DFT results

## Y2TeS (R3m)
HSE06 results
remark: without LO-TO splitting
highest-frequency Γ mode without LO–TO splitting: 306 cm^-1

## Pb2SnSSe2 (P-3m1)
PBEsol results
remark: without LO-TO splitting
highest-frequency Γ mode without LO–TO splitting: 203 cm^-1

## Sn3Mo2Sb (Fmm2)
PBEsol results
remark: without LO-TO splitting
highest-frequency Γ mode without LO–TO splitting: 224 cm^-1

## PtSn2S6 (C2/m)
r2SCAN+rVV10 results
remark: without LO-TO splitting
highest-frequency Γ mode without LO–TO splitting: 342 cm^-1

## Al2Pt4HfY (P-6m2)
PBEsol results
remark: without LO-TO splitting
highest-frequency Γ mode without LO–TO splitting: 325 cm^-1

## Pd2AuAgSr2Si4 (C222)
PBEsol results
remark: without LO-TO splitting
highest-frequency Γ mode without LO–TO splitting: 361 cm^-1

## SnMgS2 (R-3m), at 2 GPa
r2SCAN results
remark: without LO-TO splitting
highest-frequency Γ mode without LO–TO splitting: 346 cm^-1

## CuNa3Cl4 (I-42m)
PET-OMat-S (machine-learned potential) results
remark: without LO-TO splitting
highest-frequency Γ mode without LO–TO splitting: 209 cm^-1

## Al4N3As (Pmm2)
PET-OMAD-S (machine-learned potential) results
remark: without LO-TO splitting
highest-frequency Γ mode without LO–TO splitting: 674 cm^-1

## CaCdZn2S4 (Amm2)
vdW-DF2 results
remark: without LO-TO splitting
highest-frequency Γ mode without LO–TO splitting: 297 cm^-1

## monoclinic As2Se3 (P21/c), -3% uniaxial strain along [001], other dimensions held
r2SCAN+D3(BJ) results
remark: without LO-TO splitting
highest-frequency Γ mode without LO–TO splitting: 286 cm^-1

## Sn4NiRu (R-3m)
PBEsol results
remark: without LO-TO splitting
highest-frequency Γ mode without LO–TO splitting: 183 cm^-1

## Nb2WTa2 (I4mm)
PET-OMat-S (machine-learned potential) results
remark: without LO-TO splitting
highest-frequency Γ mode without LO–TO splitting: 206 cm^-1

## Rb2AuCl (Cmcm)
PBEsol results
remark: without LO-TO splitting
highest-frequency Γ mode without LO–TO splitting: 148 cm^-1

## Zn2Rh2CaB (P4/mmm)
HSE06 results
remark: without LO-TO splitting
highest-frequency Γ mode without LO–TO splitting: 555 cm^-1

## InNiZnSc (F-43m)
r2SCAN results
remark: without LO-TO splitting
highest-frequency Γ mode without LO–TO splitting: 241 cm^-1

## HfGe3O8 (P2/m)
r2SCAN results
remark: without LO-TO splitting
highest-frequency Γ mode without LO–TO splitting: 838 cm^-1

## In2HgSe2 (R-3m)
PBEsol results
remark: doubtful: it relaxed to a cell whose proportions differ from the given one's by over 8%; without LO-TO splitting
highest-frequency Γ mode without LO–TO splitting: 223 cm^-1

## CaSnO3 (Imma)
PBEsol results
remark: without LO-TO splitting
highest-frequency Γ mode without LO–TO splitting: 720 cm^-1

## Sn2CrTiO8 (Immm)
r2SCAN results
remark: without LO-TO splitting
highest-frequency Γ mode without LO–TO splitting: 796 cm^-1

## B4CO4 (I-4), at 10 GPa
r2SCAN results
remark: without LO-TO splitting
highest-frequency Γ mode without LO–TO splitting: 1215 cm^-1

## AuV (P4/nmm)
N12 results
remark: doubtful; without LO-TO splitting
highest-frequency Γ mode without LO–TO splitting: 267 cm^-1

## Cu4ZrIn (F-43m)
MACE-MPA-0 (machine-learned potential) results
remark: without LO-TO splitting
highest-frequency Γ mode without LO–TO splitting: 271 cm^-1

## Cd4HgS4Se (R3m)
r2SCAN results
remark: without LO-TO splitting
highest-frequency Γ mode without LO–TO splitting: 292 cm^-1

## Hf2ZrSe4Te2 (P3m1)
rVV10 results
remark: without LO-TO splitting
highest-frequency Γ mode without LO–TO splitting: 234 cm^-1

## SnPd3 (Pmmn)
PET-OMAD-S (machine-learned potential) results
remark: without LO-TO splitting
highest-frequency Γ mode without LO–TO splitting: 209 cm^-1

## IrBa2O4 (I4/mmm), +3.6% shear strain between [100] and [001]
PBEsol results
remark: without LO-TO splitting
highest-frequency Γ mode without LO–TO splitting: 593 cm^-1

## gamma-Sr2GeSe4, -2.25% biaxial strain in the (001) plane, other dimensions held
PBEsol results
remark: without LO-TO splitting
highest-frequency Γ mode without LO–TO splitting: 282 cm^-1

## rock salt gallium mononitride, -3% biaxial strain in the (111) plane, other dimensions held
LDA results
remark: doubtful: the pseudopotential, basis or grid may have caused an error; without LO-TO splitting
highest-frequency Γ mode without LO–TO splitting: 402 cm^-1
experiment: unstrained GaN (F-43m): highest zone-centre phonon = 552 cm⁻¹

## ZrCu2Ni2Ga (Imm2), -0.5% biaxial strain in the (001) plane
PET-OMat-S (machine-learned potential) results
remark: without LO-TO splitting
highest-frequency Γ mode without LO–TO splitting: 363 cm^-1

## CdI2-type hafnium(IV) selenide, +1.6% uniaxial strain along [1-100]
rev-vdW-DF2 results
remark: without LO-TO splitting
highest-frequency Γ mode without LO–TO splitting: 220 cm^-1

## PdMn7 (Im-3m)
HSE06 results
remark: without LO-TO splitting
highest-frequency Γ mode without LO–TO splitting: 239 cm^-1